DFT results

- rock-salt EuTe: the Hubbard-I limit (on PBEsol, with multiplets scaled to measurement) Hubbard-I f-ion valence 2
- EuTeS3 in R3c: the Hubbard-I limit (on PBEsol, with multiplets scaled to measurement) Hubbard-I f-ion valence 2
- rhombohedral Ho$_{2}$S$_{3}$ in R$\bar{3}$c, rhombohedral: the Hubbard-I limit (on PBEsol, with multiplets scaled to measurement) Hubbard-I f-ion valence 3, Hubbard-I excitation energy for fⁿ → fⁿ⁺¹ + valence-band hole 4.1 eV
- tetragonal YbBiO$_{4}$ in I4$_{1}$/a, tetragonal: the Hubbard-I limit (on PBEsol, with multiplets scaled to measurement) Hubbard-I f-ion valence 3, Hubbard-I excitation energy for fⁿ → fⁿ⁺¹ + valence-band hole 4.2 eV
- monoclinic U$_{2}$W$_{3}$Si$_{4}$ in P2$_{1}$/c, monoclinic: the Hubbard-I limit (on PBEsol, with multiplets scaled as the lanthanides' are) Hubbard-I f-ion valence 4, Hubbard-I excitation energy for fⁿ → fⁿ⁺¹ + valence-band hole 0.6 eV
- Eu2NBr in P63/mmc: the Hubbard-I limit (on PBEsol, with multiplets scaled to measurement) Hubbard-I f-ion valence 2
- tetragonal UPS in P4/nmm, tetragonal: the Hubbard-I limit (on PBEsol, with multiplets scaled as the lanthanides' are) Hubbard-I f-ion valence 3, Hubbard-I excitation energy for fⁿ → fⁿ⁺¹ + valence-band hole 5.5 eV
- U7As2N10 in P-3m1: the Hubbard-I limit (on PBEsol, with multiplets scaled as the lanthanides' are) Hubbard-I f-ion valence 4, Hubbard-I excitation energy for fⁿ → fⁿ⁺¹ + valence-band hole 2.1 eV